According to r²SCAN, ZrTe (space group #129) has a mean atomic volume of 26.4 Å3/atom. Experimentally, ZrTe (P-6m2) has a volume of 23.68 Å³/atom (diffraction). At the HSE level, Co4Rh (space group #87) shows a mean atomic volume of 12.2 Å3/atom. At the PET-OMat-S (machine-learned potential) level, VWCN (space group P3m1) (-0.8% uniaxial strain along [11-20]) shows a mean atomic volume of 9.7 Å3/atom. At the SevenNet-0 (machine-learned potential) level, MgZrF6 (space group C2/m) (remark: doubtful) shows a mean atomic volume of 16.5 Å3/atom. According to PET-OMat-S (machine-learned potential), Sr4Ir4AlCdSi2 (space group #107) has a mean atomic volume of 24.2 Å3/atom. At the HSE level, ZrS (space group #129) shows a mean atomic volume of 17.7 Å3/atom. Experimentally, it has a volume of 19.88 Å³/atom (diffraction). At the r2SCAN+rVV10 level, Na2Ag2TiSe4 (space group C222) shows a mean atomic volume of 25.5 Å3/atom. At the HSE level, BaSrInGaAl2 (space group Imm2) shows a mean atomic volume of 28.5 Å3/atom. At the GGA-PBEsol level, SrPbV2O8 (space group #147) shows a mean atomic volume of 16.0 Å3/atom. At the r²SCAN level, Co3PtN (space group #221) (+2% biaxial strain in the (001) plane) shows a mean atomic volume of 11.2 Å3/atom. At the r²SCAN level, Y2ZnAl (space group #38) shows a mean atomic volume of 24.2 Å3/atom. At the r²SCAN level, Hf2AlSi2 (space group #71) shows a mean atomic volume of 16.6 Å3/atom. According to HSE, Li2MgGa (space group Fm-3m) has a mean atomic volume of 16.5 Å3/atom. At the SCAN level, CsIBr2 (space group #166) shows a mean atomic volume of 40.0 Å3/atom. According to rMS-RPBEl, Hf2NiSn3 (space group R-3m) has a mean atomic volume of 19.8 Å3/atom. According to r2SCANh, Cs2AgTlCl5F (space group #107) has a mean atomic volume of 28.0 Å3/atom. At the GGA-PBEsol level, MgZrO3 (space group R-3) shows a mean atomic volume of 11.5 Å3/atom. According to HSE, MgHg2Zn3Te6 (space group #156) has a mean atomic volume of 31.9 Å3/atom. At the PET-OMAD-S (machine-learned potential) level, CrB-type TaB shows a mean atomic volume of 11.1 Å3/atom. Experiment gives TaB (Cmcm) a volume of 11.21 Å³/atom (diffraction). According to MACE-MPA-0 (machine-learned potential), Pd2Pt2Ge (space group #6) has a mean atomic volume of 16.3 Å3/atom. According to HSE, CuMnAs (space group #129) (-2% biaxial strain in the (001) plane) (remark: not the ground state; doubtful: it relaxed to a cell whose proportions differ from the given one's by over 8%) has a mean atomic volume of 15.9 Å3/atom. According to HSE, Y6AlGaSe4 (space group #12) (+1% biaxial strain in the (001) plane) has a mean atomic volume of 25.0 Å3/atom. At the TM level, PdB (space group #63) shows a mean atomic volume of 10.2 Å3/atom. At the MACE-MPA-0 (machine-learned potential) level, RhPtAl2 (space group P4/mmm) shows a mean atomic volume of 14.1 Å3/atom. At the HSE level, Sr2CdPAs (space group P21/m) shows a mean atomic volume of 28.6 Å3/atom. According to GGA-PBEsol, TaZrMo2P4 (space group Amm2) has a mean atomic volume of 15.4 Å3/atom. At the PET-OMat-S (machine-learned potential) level, B20 NiSi (-2.4% uniaxial strain along [111]) shows a mean atomic volume of 11.4 Å3/atom. In experiments on unstrained NiSi (Pnma), the volume is 12.09 Å³/atom (diffraction). At the GGA-PBEsol level, ZnHgS2 (space group Pmn21) shows a mean atomic volume of 23.2 Å3/atom. At the rMS-RPBEl level, NbRu7 (space group #35) shows a mean atomic volume of 14.0 Å3/atom. According to rMS-RPBEl, Cs2PoBr2Cl4 (space group #139) has a mean atomic volume of 44.4 Å3/atom. According to HSE, LiAgAl2Se4 (space group I-42m) has a mean atomic volume of 23.8 Å3/atom. At the rVV10 level, SiGeS4 (space group P21) shows a mean atomic volume of 23.9 Å3/atom.